Relaxed structures from a DFT study of Mo on Cd's site in CdSe (P63mc)

They can include metastable forms and reference structures, such as a clean host or a free molecule. Learned potentials proposed many of the starting structures, and made any amorphous part.

A periodic cell (Cd23MoSe24, charge -1, net moment 5 μB), relaxed in DD-RSH-CAM:
48
Lattice="8.6326 0 -7.0431 -4.3163 7.476 -7.0431 4.3163 7.476 7.0431" pbc="T T T"
Cd 4.324 5.007 -10.57
Cd 6.452 8.751 -10.56
Se 4.309 4.974 -7.923
Se 2.16 8.715 -7.91
Se 6.469 8.727 -7.906
Cd 2.152 6.223 -7.052
Cd 6.488 6.216 -7.066
Cd -2.16 6.258 -7.058
Cd -0.021 9.943 -7.054
Cd 4.31 9.967 -7.039
Cd 8.626 9.972 -7.049
Se 4.331 2.502 -4.407
Se 8.64 2.501 -4.398
Se 2.177 6.243 -4.405
Se 6.492 6.233 -4.405
Se -2.153 6.252 -4.408
Se 0.005 9.974 -4.394
Se 4.326 9.979 -4.387
Se 8.641 9.986 -4.402
Se 6.479 13.727 -4.406
Cd 2.182 1.257 -3.495
Cd 6.512 1.277 -3.523
Cd 0.005 5.013 -3.508
Cd 4.333 4.989 -3.521
Cd 8.643 4.957 -3.522
Cd 2.161 8.731 -3.513
Cd 6.493 8.721 -3.525
Cd 10.798 8.733 -3.501
Cd 4.331 12.482 -3.524
Se 2.172 1.237 -0.887
Se -0.008 5.012 -0.897
Se 4.294 4.976 -0.873
Se 8.612 4.979 -0.865
Se 2.157 8.729 -0.867
Se 6.449 8.712 -0.878
Se 10.758 8.713 -0.891
Se 4.312 12.447 -0.876
Se -0.008 12.469 -0.874
Mo -0.005 2.496 -0.026
Cd 2.119 6.217 0
Cd 6.453 6.217 -0.003
Cd 10.772 6.258 -0.025
Cd 8.636 9.941 -0.013
Cd 4.312 9.965 0.021
Se 2.161 6.24 2.646
Se 6.476 6.24 2.644
Se 4.329 9.984 2.66
Cd 4.318 4.991 3.524

A periodic cell (Cd23MoSe24, charge +1, atomic moments summing to 2.5 μB), relaxed in r2SCAN+rVV10 with forces of up to 0.12 eV/Å left:
48
Lattice="8.6326 0 -7.0431 -4.3163 7.476 -7.0431 4.3163 7.476 7.0431" pbc="T T T"
Se 2.224 8.732 -7.982
Se 6.475 8.723 -7.983
Se 4.254 5.008 -7.926
Cd 6.417 6.234 -7.073
Cd 4.172 2.562 -6.978
Cd 2.121 6.264 -7.017
Cd 0.141 10.008 -7.028
Cd 4.358 9.986 -7.029
Cd 8.607 9.99 -7.047
Se 8.642 2.469 -4.676
Se 4.308 2.52 -4.35
Se 2.131 6.239 -4.365
Se 6.475 6.242 -4.432
Se 0.036 9.994 -4.395
Se 4.319 9.982 -4.391
Se 8.637 9.972 -4.391
Se 6.473 13.718 -4.441
Se -2.147 6.219 -4.338
Cd 6.486 1.249 -3.588
Cd 8.617 4.966 -3.586
Cd -2.137 8.747 -3.588
Cd 2.183 1.238 -3.473
Cd 0.008 4.95 -3.493
Cd 4.321 5.026 -3.522
Cd 2.178 8.728 -3.485
Cd 6.478 8.725 -3.526
Cd 10.785 8.744 -3.485
Cd 0.035 12.476 -3.507
Cd 4.34 12.471 -3.502
Cd 8.609 12.464 -3.524
Se 4.3 4.995 -0.874
Se 8.631 4.995 -0.932
Se 6.434 8.705 -0.875
Se 4.32 12.426 -0.854
Se -0.011 12.502 -0.86
Se 2.243 1.223 -0.788
Se -0.085 4.79 -0.788
Se 2.098 8.649 -0.841
Se 10.787 8.915 -0.768
Mo 0.074 2.371 -0.139
Cd 6.476 6.222 0.019
Cd 10.768 6.29 -0.046
Cd 4.261 9.927 0.017
Cd 2.125 6.157 0.053
Cd 2.177 13.636 0.07
Se 2.163 6.237 2.696
Se 6.501 6.246 2.665
Se 4.332 9.94 2.686
